At the PBEsol level, PtPdZn$_{2}$ [Pmmm, orthorhombic] shows a bulk modulus of 190 GPa.
According to PBEsol, CoRu [P4/mmm] (remark: doubtful) has a maximum atom-resolved spin moment of 0.298 μB.
At the PBE level, the (101) surface plane of C16 Zr$_{2}$Ni (6.1 Å thick film) shows an average nearest-neighbor distance ⟨d$_{NN}$⟩ of 2.617 Å, a film thickness t from the outermost nuclear positions of 4.560 Å and a minimum distance between any two atoms of 2.564 Å.
At the HSE06@PBE level, the (100) surface plane of Mg$_{2}$Cd$_{2}$HgTeSe$_{4}$ [C2, monoclinic] (9.7 Å thick film) shows a CBM depth below vacuum of 4.47 eV.
At the PBE+D3(BJ) level, a sheet of SnSSe [P21/m] (2 layers) shows an ionisation energy of 6.04 eV.
According to PBEsol, NaLiCO$_{3}$ (lithium sodium carbonate) [C2/m, monoclinic] has an effective mass of electrons of 0.70 m_0.
According to PBE0@PBE, the (100) surface plane of tetragonal yttrium oxychloride (5.9 Å thick film) has an ionisation energy of 8.11 eV.
According to PBEsol, a neutral Ba vacancy in rock-salt BaS [Fm-3m] (32-atom cell, Ba-rich) (remark: doubtful: it includes the strain energy of another functional's geometry) has a formation energy E$_{f}$ of 7.87 eV.
According to PBE, a neutral H interstitial defect in Ni (nickel) [R$\bar{3}$m, rhombohedral] (biaxial ε$_{∥}$ = +1.6% on (111), 27 atoms/cell) has a N(E) within ~0.4 eV of E$_{F}$ of 1.497 states/eV per atom, a spin polarization P close to the Fermi level of -70.56 %, a net spin magnetic moment per cell of 17.28 μB and a maximum atom-resolved spin moment of 0.698 μB.
According to HSE06@PBE, a nanosheet of 1T-hafnium disulfide [P$\bar{3}$m1, trigonal] (layer count 2) has an ionisation energy of 6.87 eV.
At the PBE+D3(BJ) level, the (010) surface plane of In$_{4}$AlAs$_{2}$Sb$_{3}$ [Cm, monoclinic] (8.9 Å thick film) (remark: doubtful: it includes the strain energy of another functional's geometry) shows a surface energy σ of 0.62 J/m2.
According to PBEsol, Sc incorporated on the Ti sublattice in ordered Hf$_{0.5}$Ti$_{0.5}$S$_{2}$ [P$\bar{3}$m1, trigonal] (sublattice concentration 1/4) (remark: doubtful: it includes the strain energy of another functional's geometry) has a substitutional energy of -0.40 eV.
According to r2SCAN, ordered InSe$_{0.5}$S$_{0.5}$ [Pmn2$_{1}$, orthorhombic] has a directionally averaged hole effective mass (harmonic mean) of 0.640 m_0.
At the r2SCAN level, the (110) surface plane of Ta$_{2}$V$_{3}$CN$_{4}$ [I4/mmm, tetragonal] (4.2 Å thick film) shows a workfunction of 3.26 eV.
At the PBEsol level, the (110) surface plane of MnZn [Pm$\bar{3}$m, cubic] (10.4 Å thick film) shows a N(E) within ~0.2 eV of E$_{F}$ of 0.784 states/eV per atom, a spin polarization P close to the Fermi level of -57.21 % and a maximum atom-resolved spin moment of 3.363 μB.
At the PET-OMAD-S (machine-learned potential) level, GaVC2 [P3m1] shows a bulk modulus of 144 GPa.
At the r2SCAN level, a neutral vacant arsenic site (next to 2 Al, 1 Ga and 1 In) in monoclinic InGaAl4As6 [P2] (cell size N_atoms = 24) shows an avg. 1NN radial relaxation around the defect (+ outward, − inward) of -0.154 Å and a greatest distance moved by any host atom of 0.956 Å.
At the r2SCAN+D3(BJ) level, a neutral N-site vacancy (next to 2 Al and 2 B) in AlBN$_{2}$ [Pmc2$_{1}$, orthorhombic] (vs. pure elements, 64 atoms/cell) shows a formation energy E$_{f}$ of 5.00 eV.
At the PBE+D3(BJ) level, In$_{3}$Ga$_{2}$P$_{3}$As$_{2}$ [R3m, rhombohedral] (remark: doubtful: the gap is so narrow that the bands may be crossed or inverted) shows a calculated lowest direct bandgap of 0.122 eV.
At the PBE level, BaSrTi$_{2}$O$_{6}$ (BST50) [Imm2, orthorhombic] shows a lattice parameter a of 5.678 Å, a unit cell dimension b of 7.918 Å and a lattice constant c of 5.712 Å.
At the PBE level, a neutral Ta vacancy in TaWSe4 [P-6m2] (24-atom cell, from the pure elements) (remark: doubtful: it includes the strain energy of another functional's geometry) shows a formation energy E$_{f}$ of 3.70 eV.
At the PET-MAD-S 1.6 (machine-learned potential) level, InBP$_{2}$ [R3m, rhombohedral] shows an elastic constant C$_{44}$ of 49.13 GPa.
At the PBEsol level, the (010) surface plane of Ti$_{2}$HfCN$_{2}$ [Imm2, orthorhombic] (4.3 Å thick film) shows a surface energy σ of 1.78 J/m2.
At the rev-vdW-DF2 level, a neutral Sb-on-Te antisite defect (next to 3 Ga) in Ge$_{2}$SbGaTe$_{5}$ [P3m1, trigonal] (cell size N$_{atoms}$ = 36) shows an avg. 1NN radial relaxation around the defect (+ outward, − inward) of 0.008 Å and a greatest distance moved by any host atom of 0.114 Å.
At the r2SCAN level, the (10$\bar{1}$1) surface plane of icosahedral boron arsenide (B$_{6}$As) (9.7 Å thick film) shows a calculated energy band gap of 0.32 eV. Experimentally, bulk B6As (R-3m) has a band gap of 3.47 eV.
According to PBEsol, a neutral Sb vacancy in GaSb [I-4m2] (under +3% of biaxial strain in the (001) plane, 32-atom cell) has a calculated highest occupied to lowest unoccupied eigenvalue gap of 0.000 eV.
According to PBE, a neutral Mg-site vacancy (6-fold site) in Mg$_{2}$TiSiO$_{6}$ [Cm, monoclinic] (vs. pure elements, 30 atoms/cell) has a formation energy E$_{f}$ of 7.64 eV.
At the PBE0@PBE level, the (010) surface plane of ordered Sn$_{0.5}$Si$_{0.5}$O$_{2}$ [Cmmm, orthorhombic] (6.4 Å thick film) shows an ionisation energy of 9.24 eV.
According to PBE, Cl incorporated on the Se sublattice (site 1 of 6) in ordered MoSe$_{1.5}$Te$_{0.5}$ [P3m1, trigonal] (x_Cl = 16.7%) has a calculated maximum gap around the Fermi energy of 0.359 eV and a calculated highest occupied to lowest unoccupied eigenvalue gap of 0.000 eV. When MoSe1.5Te0.5 (alloy, P63/mmc) is measured, the optical gap is 1.42 eV (1 layer, photoluminescence peak).
According to r2SCAN, the (111) surface plane of ordered Ca$_{0.75}$Sr$_{0.25}$ [Pm$\bar{3}$m, cubic] (6.4 Å thick film) has a surface energy σ of 0.45 J/m2.
At the PBE0@PBE level, a neutral O vacancy (site 3 of 6) in Hf2ZrMoO8 [Amm2] (24-atom cell) shows a calculated highest occupied to lowest unoccupied eigenvalue gap of 2.850 eV, a net spin magnetic moment per cell of 4 μB and a maximum atom-resolved spin moment of 1.631 μB.
According to r2SCAN+D4, a sheet of BiSbTe3 [R3m] (2 layers) (remark: doubtful) has a CBM depth below vacuum of 4.34 eV.